DFT results

orthorhombic strontium zirconium trioxide (Pnma, no. 62), +1.2% [100] uniaxial strain by hybrid DFT (HSE06) → atomic volume 13.9 Å³/atom [lab value: unstrained SrZrO3 (Pnma): volume 13.79 Å³/atom (diffraction)]
iridium boride (Ir3B2) (Imma, no. 74) by DFT (LDA) → calculated band gap 0.00 eV
C8H10N14O4 (P-1, no. 2) by r2SCAN+D3(BJ) → hole eff. mass (directional harmonic avg.) 1.827 m0
intermetallic Co3Ni5 (P4/mmm, no. 123) by DFT (PBEsol) → average DOS within approximately ±0.2 eV of the Fermi level 1.026 states/eV per atom, spin polarization near EF -69.74 %, highest spin moment of any atom 1.682 Bohr magnetons, orbital moment m_orb of the most strongly magnetic element 0.076 Bohr magnetons, arithmetic mean of the Voigt and Reuss shear moduli 121.4 GPa, isotropic Young's modulus in the Voigt–Reuss–Hill (VRH) scheme 310.8 GPa